Simulation summary

Q: What does r²SCAN+rVV10 give for B₃N₄Sb in Imm2, orthorhombic?
A: The average DOS within approximately ±0.2 eV of the Fermi level is 0.193 states/eV per atom.

Q: What does PET-MAD-S 1.6 (machine-learned potential) give for V2F in Fmmm?
A: The enthalpy of formation is -1.16 eV per atom.

As measured, MgTe (P63mc) has a volume of 33.00 Å³/atom (diffraction).
Q: What does PBE+D3(BJ) give for B1 MgTe (NaCl-type starting structure)?
A: The volume per atom is 25.4 Å³ per atom.

Q: What does r²SCAN+SOC give for an isolated sheet of In₂SnTe₄ (using the SnSc₂Te₄ cell parameters)?
A: The vacuum work function is 5.01 eV.

Task: estimate the LAK result for CCaFeO₂ in P4/mmm, tetragonal (using the SrFeCO₂ cell parameters).
Answer: magnetic moment 0.38 Bohr magnetons per atom

Q: What does DFT-PBEsol give for Cd₂HgSeTe₂ in Imm2, orthorhombic?
A: The theoretical density is 6.497 g cm⁻³, the average distance from each atom to its closest neighbor is 2.738 angstrom, the a-axis lattice constant is 4.520 angstrom, the b lattice parameter is 4.520 angstrom, the cell length c is 19.00 angstrom and the average distance from the Cd site to its 4 nearest neighbors is 2.767 angstrom.

Task: estimate the DFT-PBE result for ClNi₂P in P-4m2, tetragonal (-0.8% isotropic strain within the (110) plane).
Answer: ε⊥ (normal to the (110) plane) 1.372 %

Q: What does DFT-PBE give for SrNiGa3 in Cmcm?
A: The volume per atom is 19.6 Å³ per atom.